Computed values

kyawthuite (BiSbO4) by RPBE → electronic permittivity 5.51
cassiterite (SnO2) by PBE+D3 → isotropic shear modulus 85.7 GPa, isotropic Young's modulus 222 GPa, isotropic Poisson's ratio 0.296, elastic constant C11 219 GPa, elastic constant C12 154 GPa, elastic constant C13 135 GPa; vs experimental value: shear modulus 101.8 GPa (cassiterite (rutile structure), 298 K, isotropic average), Young's modulus 230 GPa (typical, dense ceramic), Poisson's ratio 0.291 (polycrystal, 293 K), C11 261.7 GPa (single crystal), C12 177 GPa (single crystal, ultrasonic pulse superposition), C13 156 GPa (single crystal, ultrasonic pulse superposition)
Li2In2SiSe6 (Cc), using the r2SCAN-rVV10 relaxed structure by r2SCAN0 → calculated least direct gap 3.38 eV; vs experimental value: optical gap 2.54 eV (at an unstated temperature)
BiCu3S3 (P212121) by RPBE → highest phonon at Γ with LO-TO splitting 311 cm⁻¹
alpha-BeBr2 by LAK → lattice constant a 5.563 Å, lattice constant b 10.411 Å, lattice constant c 5.584 Å; vs experimental value: a = 5.569, b = 10.405, c = 5.543 Å (diffraction, on the paper's own axes)
hexagonal VSi2 by r2SCAN-L → formation energy -0.35 eV/atom; vs experimental value: formation enthalpy -125.52 kJ/mol (298 K)
franklinite (ZnFe2O4) by r2SCAN0 → elastic constant C33 279 GPa, elastic constant C44 108 GPa, elastic constant C66 108 GPa; vs experimental value: C44 75.9 GPa (single crystal, 0 K, ultrasound velocity)
spinel Ag2MoO4 by r²SCAN → calculated least direct gap 2.42 eV; vs experimental value: optical gap 3.38 eV (the highest of five samples, the lowest being 3.30 eV, at an unstated temperature, by diffuse reflectance, on a powder)
Ba2YInSe5 (Cmc21) by PBE → formation energy -1.66 eV/atom
NdFeO3 (Pnma) by HSE06 (remark: in its own antiferromagnetic order; 4f moments left out) → net magnetic moment 0.00 μB/atom
defect chalcopyrite ZnGa2S4, with r2SCAN cell and atomic positions by DD-r2SCANH with spin-orbit coupling → calculated band gap 4.07 eV
rock-salt TiC by revPBE → bulk modulus 243 GPa; vs experimental value: bulk modulus 242 GPa (rock-salt)
ordered In0.5Al0.5P (I-42d) by r²SCAN → calculated least direct gap 1.99 eV; vs experimental value: In0.5Al0.5P (alloy, F-43m): smallest direct gap 2.61 eV (film, 6e+17 carriers per cm³, p-type cladding layer in laser structure, photoreflectance)
chalcopyrite CdSnP2 (I-42d) by rVV10 → longitudinal speed of sound 4.50 km/s, transverse speed of sound 2.43 km/s, Debye temperature 268 K; vs experimental value: Debye temperature 264 K (chalcopyrite)
NaLuS2 (R-3m) by PBEsol → calculated least direct gap 3.07 eV
Fe2SiO4 (Pnma) by B3LYP → lattice constant a 10.623 Å, lattice constant b 6.119 Å, lattice constant c 4.862 Å; vs experimental value: a = 10.479, b = 6.087, c = 4.819 Å (diffraction, on the paper's own axes)